Calculated properties

Q: What does PBEsol give for CuCo [P6$_{3}$/mmc]?
A: The enthalpy of formation is 0.16 eV per atom.

Task: estimate the PBE result for chalcopyrite CuInS2 [I-42d].
Answer: enthalpy of formation -0.50 eV per atom
When it is measured, the formation enthalpy is -0.574 eV per atom (give or take 0.034, from 902 to 1,110 K, by Knudsen-cell mass spectrometry).

Q: What does r²SCAN+D3(BJ) give for Al$_{3}$Ga$_{4}$InSb$_{8}$ [Pm] (remark: doubtful: it includes the strain energy of another functional's geometry)?
A: The enthalpy of formation is -0.21 eV per atom.

Q: What does PET-OMAD-S (machine-learned potential) give for In8TeSeS6 [Cm, no. 8] (remark: doubtful: it relaxed to a cell whose proportions differ from the given one's by over 8%)?
A: The enthalpy of formation is -0.48 eV per atom.